First-principles data

Task: estimate the PBEsol result for Nb4Co7Ge6 (Im-3m).
Answer: density of states within about 0.4 eV of the Fermi level 0.852 states/eV per atom, spin polarisation near the Fermi level 16.00 % and largest spin moment on one atom 0.591 μB

Q: What does MACE-MPA-0 (machine-learned potential) give for B3AsSb2 (I-4m2, tetragonal)?
A: The lowest optical phonon at the zone centre (negative if imaginary) is 102.0 cm⁻¹.

Q: What does PBE give for manganese diboride (MnB2) (P6/mmm, hexagonal) (under biaxial strain of -2.4% in the (11-20) plane) (remark: not the ground state)?
A: The magnetic moment is 0.57 μB/atom.
Measurements on unstrained MnB2 (AlB2 type, P6/mmm) find a saturation moment per atom of 0.0833 μB (bulk magnetic measurements).

Task: estimate the PBE result for copper(II) oxide (CuO) (P42/mmc, tetragonal) (+4.5% [110]/[001] shear strain).
Answer: lowest optical phonon at the zone centre (negative if imaginary) 172.1 cm⁻¹

Q: What does rev-vdW-DF2 give for Mo2STe3 (Imm2, orthorhombic) (under biaxial strain of +0.5% in the (010) plane)?
A: The electron effective mass is 0.66 m_e.

Task: estimate the HSEsol result for rhombohedral barium titanium oxide (uniaxially strained by +3% along [0001]).
Answer: calculated smallest direct gap 4.236 eV
In the lab, unstrained BaTiO3 (tetragonal, P4mm) shows a smallest direct gap of 3.13 eV (single crystal, 298 K, from k^2 extrapolation, optical absorption edge).

Q: What does SevenNet-0 (machine-learned potential) give for LuScTa2O8 (P2, monoclinic) (uniaxial ε_[001] = +2.25%, ε⊥ = 0)?
A: The energy relative to the unstrained cell is 5.236 meV/atom and the uniaxial stress, positive in tension is 6.008 GPa.

Q: What does HSE06@PBE give for a sheet of ZrS2 (+1.2% uniaxial strain in its plane, at right angles to a shortest lattice vector)?
A: The electron affinity is 4.81 eV.

Q: What does PET-OMAD-S+D3(BJ) (machine-learned potential) give for Cs2Pb2Cl3Br3 (Cm, monoclinic) (under biaxial strain of +1.6% in the (100) plane)?
A: The volume is 37.3 Å³/atom.

Task: estimate the PBEsol result for NaLiCl2 (P4/mmm, tetragonal) (remark: doubtful).
Answer: hole mass (harmonic mean over directions) 1.176 m_e

Q: What does revTPSS give for aluminium arsenide (AlAs) (Pa-3, cubic)?
A: The calculated band gap is 0.53 eV.
Measurements on AlAs (F-43m) find a band gap of 2.16 eV.

Q: What does PBE give for copper cobalt tin selenide (Cu2CoSnSe4) (C2, monoclinic) (under biaxial strain of +3% in the (001) plane)?
A: The calculated band gap is 0.00 eV.